## orthorhombic Y<sub>2</sub>CuTe(010) surface in Cmcm, 11.2 Å thick film
r2SCAN results
surface formation energy: 0.25 J/m2

## Mo2SSeTe2, nanosheet
HSE06+SOC results
remark: doubtful
E<sub>vac</sub> − E<sub>CBM</sub>: 3.73 eV

## monoclinic InGa<sub>5</sub>P<sub>6</sub> in P2, neutral Ga monovacancy (VGa) (site 3 of 3), 24-atom cell, μ<sub>i</sub> = μ<sub>i</sub>(pure element)
MACE-MPA-0 (machine-learned potential) results
E<sub>f</sub>: 2.72 eV

## Cu2ZnGeTe4 in I-4, V substituting for Cu (site 2 of 2), 1 in 8
r2SCAN results
remark: doubtful: the moment doesn't fit the electron count, so bands are partly filled on this k-mesh
total spin magnetic moment of the cell: 2.61 Bohr magnetons
max. atomic spin moment m<sub>s</sub>: 2.320 Bohr magnetons

## orthorhombic Cu<sub>2</sub>HgSiS<sub>2</sub>Se<sub>2</sub> in Fmm2, Si-site Fe (FeSi), on 1 of 4 sublattice sites
DD-r2SCANH results
calculated maximum gap around the Fermi energy: 0.508 eV
calculated highest occupied to lowest unoccupied eigenvalue gap: 0.000 eV
total spin magnetic moment of the cell: 4 Bohr magnetons
max. atomic spin moment m<sub>s</sub>: 3.645 Bohr magnetons

## FePO4 in C2221
LDA results
remark: not the ground state
max. atomic spin moment m<sub>s</sub>: 4.074 Bohr magnetons
experiment: FePO4 (Pnma): ordered moment = 4.15 μB (for Fe, at 2 K, by neutron diffraction, on a powder)

## orthorhombic HfSn<sub>2</sub>SiO<sub>8</sub> in Immm
HSE03 results
average electron effective mass: 0.33 m₀

## cubic Ca<sub>4</sub>Al<sub>6</sub>O<sub>13</sub> in I-43m, O-site P (PO) (3-fold site), on 1 of 26 sublattice sites
HSE06 results
lattice constant a: 8.846 Å
mean dopant-site bond length (CN = 2): 2.304 Å
ΔV<sub>atom</sub>/V<sub>atom</sub>: 1.607 %

## hexagonal Co<sub>4</sub>Ni<sub>3</sub>(0001) surface in P6<sub>3</sub>/m, 4.0 Å thick film
PBEsol results
total magnetic moment per atom: 1.31 μ_B/atom

## tetragonal Y<sub>2</sub>AgSn in P4/mmm, Ag-site Pt (PtAg), 25% Pt-doped
HSE06 results
density of electronic states g(E) within roughly 0.4 eV on either side of the Fermi level: 0.515 states/eV per atom

## hexagonal CaMg<sub>6</sub>In<sub>4</sub> in P-6m2
LDA results
density of electronic states g(E) within roughly 0.4 eV on either side of the Fermi level: 0.359 states/eV per atom

## tetragonal La<sub>4</sub>YCu<sub>5</sub>(110) surface in P4/mmm, 7.5 Å thick film
BLYP results
density of electronic states g(E) within roughly 0.2 eV on either side of the Fermi level: 1.077 states/eV per atom

## monoclinic Na<sub>5</sub>AuBrCl<sub>3</sub> in Cm
PET-MAD-S 1.6 (machine-learned potential) results
bulk modulus B<sub>0</sub>: 25 GPa

## orthorhombic CrMoAs<sub>2</sub>(010) surface in Pmc2<sub>1</sub>, 6.2 Å thick film
HSEsol results
remark: doubtful: it includes the strain energy of another functional's geometry
surface formation energy: 2.57 J/m2

## monoclinic ordered Cd<sub>0.2</sub>Zn<sub>0.8</sub>Te(010) surface in Cm, 4.3 Å thick film
HSE06 results
calculated minimum direct energy gap: 3.107 eV

## hexagonal Ti<sub>2</sub>PtAl<sub>3</sub> in P6<sub>3</sub>/mmc, neutral Ti-on-Al antisite defect (TiAl), calculated in a cell of 36 atoms
r2SCAN results
density of electronic states g(E) within roughly 0.4 eV on either side of the Fermi level: 0.569 states/eV per atom
degree of spin polarisation around E<sub>F</sub>: -13.47 %
max. atomic spin moment m<sub>s</sub>: 1.027 Bohr magnetons

## K2CdCl4 in C2/m, (100) surface, 11.5 Å film
MACE-MPA-0 (machine-learned potential) results
surface formation energy: 0.19 J/m2

## Ti2Ag in I4/mmm, As substituting for Ti, 1 in 18
r2SCAN results
energy of substitution: -1.05 eV

## InGaN2 in Cc, Al substituting for In (site 1 of 2), 1 in 12
DD-r2SCANH results
calculated maximum gap around the Fermi energy: 2.107 eV
calculated highest occupied to lowest unoccupied eigenvalue gap: 2.107 eV
experiment: In0.5Ga0.5N (alloy, wurtzite, P63mc): band gap = 1.75 eV (film, 295 K, optical absorption)

## trigonal MnS<sub>2</sub> in P-3m1, ultrathin sheet, N = 3 layers
HSE06 results
total magnetic moment per atom: 1.00 μ_B/atom

## hexagonal LaNi<sub>6</sub>Si<sub>4</sub> in P-6m2, Si-site In (InSi) (9-fold site), on 1 of 12 sublattice sites
HSE06 results
density of electronic states g(E) within roughly 0.4 eV on either side of the Fermi level: 0.408 states/eV per atom

## RbCd4P2Bi in C2/m
PBEsol results
lattice constant a: 7.697 Å
b lattice parameter: 4.447 Å
lattice parameter c: 13.04 Å
ρ: 6.117 g/cc
average nearest-neighbor distance: 2.738 Å
average distance from Rb to its 12 nearest neighbors: 3.640 Å

## Al2Mo5 in R-3m
EAM (force field) results
bulk modulus B<sub>0</sub>: 169 GPa

## monoclinic MgBeSe<sub>2</sub> in Cm, Se-site Po (PoSe) (next to 1 Be), on 1 of 24 sublattice sites
PBEsol results
energy of substitution: 1.88 eV